formula; space group; case; theory; remark; result; measured
ZrNiAl-type ErAgSn; -; -; DFT-PBEsol; doubtful: the differences between the cells may be largely numerical noise or rounding; "lattice constant a 7.263 Å; lattice constant c 4.516 Å"; a = 7.287, c = 4.456 Å
Li₁₄P₂N₆O₃; No. 147; -; DFT-PBEsol; -; volume 8.8 Å³ per atom; -
NiSi; C2/m; -; hybrid DFT (HSE06); -; density of states within about 0.2 eV of the Fermi level 0.218 states/eV per atom; -
BaPbHf2O6; Pmm2; -; vdW-DF-cx; doubtful; hole mass (harmonic mean over directions) 1.570 m_e; -
Sc₂InGaO₆; No. 146; uniaxially strained by -0.75% along [112̄0]; DFT (r2SCAN); -; mean transverse strain 0.256 %; -
HfSn₃O₈; No. 3; P = 6 GPa; mBJ; -; electron effective mass 0.38 electron masses; -
UO₂Br; No. 63; ε = +2.4% along [100], all other strain components zero; B3PW91; -; largest spin moment on one atom 1.078 μB; -
Nb₃InN; No. 63; -; hybrid DFT (HSE06); -; "density of states within about 0.2 eV of the Fermi level 0.509 states/eV per atom; shear modulus (Hill average) 51.45 GPa; Young's modulus (Hill average) 140.6 GPa; Poisson's ratio (Hill average) 0.366; longitudinal speed of sound in a polycrystal 5.333 km/s; transverse speed of sound in a polycrystal 2.452 km/s"; -
Mn5Hg; Cmmm; -; DFT-PBEsol; -; "density 10.66 g/cm³; mean distance to the nearest neighbour 2.407 Å; lattice constant a 3.787 Å; lattice constant b 10.31 Å; lattice constant c 3.790 Å; mean distance from the Mn site to its first shell of neighbours 2.692 Å"; -
Nb₂Si₃C₅; No. 119; -; TM; -; density of states within about 0.2 eV of the Fermi level 0.262 states/eV per atom; -
Al₆Se₅S; No. 156; P = 0.5 GPa; r2SCAN+D4; -; electron effective mass 0.47 electron masses; -
In₅GaTe₈; No. 82; P = 1 GPa; DFT (r2SCAN); -; "lattice constant a 10.06 Å; lattice constant c 8.904 Å; density 6.135 g/cm³; mean distance to the nearest neighbour 2.813 Å; shortest distance from Te to its first shell of neighbours 2.682 Å; longest distance from Te to its first shell of neighbours 3.210 Å"; -
carbon diselenide; No. 205; P = 3 GPa; mBJ; -; hole mass (harmonic mean over directions) 0.876 m_e; -
TaFe₂B; No. 63; -; DFT-PBEsol; -; "density of states within about 0.4 eV of the Fermi level 0.719 states/eV per atom; spin polarisation near the Fermi level -16.98 %; shear modulus (Hill average) 156.1 GPa; Young's modulus (Hill average) 392.1 GPa; highest zone-centre vibration of the computed cell 623.9 cm⁻¹; largest spin moment on one atom 1.292 μB"; -
BeNi₂Si; No. 123; -; PBEsol+DMFT; -; "largest lasting moment of a d shell in the paramagnet 0.034 μB; largest instantaneous moment of a d shell 0.926 μB; mass enhancement of the quasiparticles 1.139"; -
Sc₃In₃TiSe₈; No. 166; -; DFT (r2SCAN); -; "elastic constant C44 23.61 GPa; Poisson's ratio (Hill average) 0.217; longitudinal speed of sound in a polycrystal 3.830 km/s; transverse speed of sound in a polycrystal 2.302 km/s; elastic Debye temperature 255.9 K"; -
Pb₅C₃Ge₂; No. 156; -; DFT (r2SCAN); -; volume 23.7 Å³ per atom; -
TiRuSi; Pnma; +2% uniaxial strain along [010], other dimensions held; r2SCAN+D3(BJ); -; calculated band gap 0.00 eV; -
CoPt₃Pd₄; No. 12; -; hybrid DFT (HSE06); -; calculated band gap 0.00 eV; -
IrPtAg₃Al₅; No. 99; -; DFT-PBEsol; -; calculated band gap 0.00 eV; -
CsRbLi2Cd2Te4; C222; -; TASK; -; electron effective mass 0.27 electron masses; -
CuAl₈; No. 139; -; hybrid DFT (HSE06); without LO-TO splitting; highest zone-center phonon 312 cm⁻¹; -
Li₂ZnBr₂I₂; No. 1; ε = +2% along [010], all other strain components zero; hybrid DFT (HSE06); -; electron effective mass 0.39 electron masses; -
Ta₅Sn; No. 65; -; PET-MAD-S 1.6 (machine-learned potential); without LO-TO splitting; highest zone-center phonon 200 cm⁻¹; -